Calculated properties

Formula  Symmetry  System  Functional  Result  experimental value
Y3Pd  Pnma  (031) surface  DFT (r2SCAN)  γ<sub>surf</sub> 1.07 J m⁻²  -
Ti4CuAl11  I4/mmm  (111) surface  RPBE  E<sub>ads</sub>(H) from RPBE -0.45 eV  -
InGaN<sub>2</sub> (indium gallium nitride)  No. 33  -  hybrid DFT (HSE06)  net magnetic moment μ 0.00 μ_B/atom  -
Ni-Ga compound NiGa<sub>2</sub>  No. 139  (111) slab, without spin polarization  DFT (r2SCAN)  workfunction 4.58 eV  -
Ti-Ta-Tl compound TiTa<sub>2</sub>Tl  No. 129  -  DFT (r2SCAN)  average volume per atom 19.8 Å³/atom  -
NaCa4Hg2TlC16  P-3m1  -  r2SCAN+rVV10  average volume per atom 14.8 Å³/atom  -
CuHg2GaTe4  I-42m  -  r2SCAN+rVV10  net magnetic moment μ 0.00 μ_B/atom  -
In<sub>3</sub>AlO<sub>6</sub> (indium aluminum oxide)  No. 206  -  hybrid DFT (HSE06)  net magnetic moment μ 0.00 μ_B/atom  -
LiAlSiC<sub>2</sub>  No. 14  -  hybrid DFT (HSE06)  calculated minimum direct band gap 2.79 eV  -
Eu<sub>3</sub>GaO (europium gallium oxide)  No. 140  -  DFT (r2SCAN)  site magnetic moment (max.) 6.67 Bohr magnetons; saturation magnetic polarisation J<sub>s</sub> 0.00 T; absolute DOS spin polarization at E<sub>F</sub> 0.00 %; energy advantage of parallel spin alignment over the best alternative arrangement -16.8 meV per magnetic atom  -
Na<sub>4</sub>Mg<sub>4</sub>GaAl<sub>3</sub>H<sub>24</sub>  No. 163  -  DFT (r2SCAN)  average volume per atom 10.9 Å³/atom  -
Cu-Al compound Cu<sub>8</sub>Al  No. 162  -  DFT (r2SCAN)  average volume per atom 11.8 Å³/atom  -
L12 Pt<sub>3</sub>Zn  No. 221  neutral platinum vacancy defect (VPt)  r2SCAN with the RPA's correction  RPA-corrected platinum vacancy formation energy 1.74 eV  -
RbAsS3  Immm  -  r2SCAN+rVV10  calculated electronic band gap 1.43 eV  -
Co<sub>2</sub>SnAs (cobalt tin arsenide)  No. 14  (010) slab  r2SCAN+rVV10  workfunction 4.72 eV  -
Zr<sub>10</sub>Sn<sub>3</sub>Ge<sub>4</sub> (zirconium tin germanide)  No. 157  without spin polarization  DFT (r2SCAN)  average volume per atom 20.9 Å³/atom  -
W<sub>2</sub>MoAu<sub>2</sub>Si<sub>5</sub> (tungsten molybdenum gold silicide)  No. 59  (001) slab, alternate slab termination  DFT (r2SCAN)  γ<sub>surf</sub> 1.14 J m⁻²  -
LiMgSn<sub>2</sub>Ta<sub>3</sub>WO<sub>16</sub>  No. 35  -  DFT (r2SCAN)  theoretical density 7.51 g/cc; energy relative to competing phases 14 meV per atom; cohesive energy 6.27 eV per atom  -
SrLaAlZrO<sub>6</sub>  No. 146  -  DFT (r2SCAN)  formation energy from the elements -3.56 eV per atom  -
NaIr2ZnGe2  P4/nmm  -  r2SCAN+rVV10  theoretical density 9.80 g/cc; cohesive energy 4.67 eV per atom; N(E<sub>F</sub>) 0.27 per eV per atom  -
InBO3  C2/c  -  G0W0 from r2SCAN (with r2SCAN's spin-orbit coupling added)  calculated lowest direct G₀W₀ quasiparticle gap including SOC 5.22 eV; calculated minimum direct gap minus fundamental gap from G0W0 with spin-orbit coupling 0.09 eV  -
AgAu<sub>2</sub>TaTe<sub>4</sub> (silver gold tantalum telluride)  No. 112  (001) slab  r2SCAN+rVV10  γ<sub>surf</sub> 0.43 J m⁻²  -
Y<sub>2</sub>ZrN<sub>3</sub> (yttrium zirconium nitride)  No. 194  -  DFT (r2SCAN)  G-modulus 129 GPa; modulus of elasticity in tension 317 GPa  -
Sc<sub>8</sub>GeTe<sub>12</sub>  No. 164  -  r2SCAN+rVV10  average volume per atom 28.9 Å³/atom  -
In<sub>2</sub>S<sub>3</sub> (indium sulfide)  No. 206  -  r2SCAN+rVV10  K<sub>0</sub> 72 GPa  In2S3 (I41/amd): bulk modulus = 57 GPa (powder, 300 K, synchrotron X-ray diffraction in a diamond anvil cell)
Nb-Fe-Os-Al compound NbFeOsAl  No. 216  -  r2SCANh  calculated minimum direct band gap 0.88 eV; calculated band gap with SOC 0.77 eV; theoretical density 10.97 g/cc; energy relative to competing phases 76 meV per atom  -
CaIr2Si2  Pnma  (001) surface  DFT (r2SCAN)  γ<sub>surf</sub> 1.34 J m⁻²  -
B-type Sm<sub>2</sub>O<sub>3</sub>  -  -  DFT (r2SCAN)  theoretical density 7.74 g/cc  density = 7.68 g/cm³ (monoclinic)
Sr<sub>3</sub>MgTa<sub>2</sub>O<sub>9</sub> (strontium magnesium tantalum oxide)  No. 14  (010) slab  DFT (r2SCAN)  γ<sub>surf</sub> 1.40 J m⁻²  -
SbB4As3O16  R3  -  DFT (r2SCAN)  average volume per atom 16.7 Å³/atom  -
TaO2F  P4/mbm  -  DFT (r2SCAN)  average volume per atom 15.0 Å³/atom  -
Sr<sub>2</sub>NbO<sub>4</sub> (strontium niobium oxide)  No. 64  -  DFT (r2SCAN)  formation energy from the elements -3.04 eV per atom  -